First-principles data

hexagonal LaCl3(0001) surface [No. 176], 4.3 Å film by r2SCAN+D4 → theoretical Eg 5.42 eV; vs experiment: bulk LaCl3 (P63/m): band gap 7.0 eV
WSiC2(11-20) surface [No. 186], 4.7 Å film by GGA-PBEsol → work function φ 4.77 eV
VCrB4 [Immm] by WC → DOS within ~0.4 eV of EF 0.489 states/eV per atom
ScAlAs2(11-20) surface [No. 166], 3.8 Å film by GGA-PBEsol → CBM depth below vacuum 3.96 eV
chalcopyrite ZnSiAs2 [I-42d], neutral As-on-Zn antisite, 32-atom cell by GGA-PBEsol → average outward relaxation of the first-neighbor shell around the defect 0.145 Å, largest displacement of a host atom 0.148 Å
Hf2Mo2CN [No. 65], point defect P_N, 1 in 4 by GGA-PBEsol → a-axis length 7.031 Å, b-axis length 7.765 Å, lattice constant c 3.154 Å, average bond length at the dopant site (6 nearest neighbors) 2.351 Å, volume change per atom 4.356 %
MgZnO2 [P-6m2] by GGA-PBEsol → a-axis length 3.472 Å, lattice constant c 4.281 Å
Na4Mg2SeS3 [No. 42] by PBE0 (remark: doubtful: it includes the strain energy of another functional's geometry) → E_mix (ref. Na2MgSe2 and Na2MgS2, both P-4m2) 1.757 meV/atom
Al5PAs2Sb2 [No. 1], point defect Si_As (site 1 of 2), 1 in 6 by DFT-LDA (remark: doubtful: it includes the strain energy of another functional's geometry) → substitution energy E_sub 1.80 eV
TiMoC(100) surface [No. 119], 6.4 Å film by GGA-PBE → specific surface energy 2.11 J m⁻²
Ti3Co3Ge2Si [No. 189], point defect As_Ge, 25% As by GGA-PBEsol → DOS within ~0.4 eV of EF 0.788 states/eV per atom, spin polarisation in the vicinity of the Fermi level -0.40 %
layered LiCoO2 [No. 166] by GGA-PBEsol → a-axis length 2.815 Å, lattice constant c 13.80 Å, mass density 5.149 g cm⁻³, average nearest-neighbour interatomic distance 1.951 Å, average nearest-neighbor distance around Co (CN = 6) 1.908 Å; vs experiment: a = 2.815, c = 14.05 Å (hexagonal, ordered rocksalt, 298 K), density 5.05 g/cm³ (layered rhombohedral)
Sc2O3 [R-3c], (10-11) surface, 6.6 Å film by GGA-PBEsol → CBM depth below vacuum 3.34 eV
CsHClF(010) surface [No. 46], 6.9 Å film by LAK → CBM depth below vacuum 1.41 eV
YAl3N4 [No. 12] by SCAN (remark: doubtful: it includes the strain energy of another functional's geometry) → formation energy -1.43 eV atom⁻¹
Mn3TiNb2P6 [No. 162] by GGA-PBE → mass density 5.604 g cm⁻³, average nearest-neighbour interatomic distance 2.390 Å, a-axis length 5.778 Å, lattice constant c 5.989 Å, average nearest-neighbor distance around Ti (CN = 6) 2.520 Å, average nearest-neighbor distance around Nb (CN = 6) 2.539 Å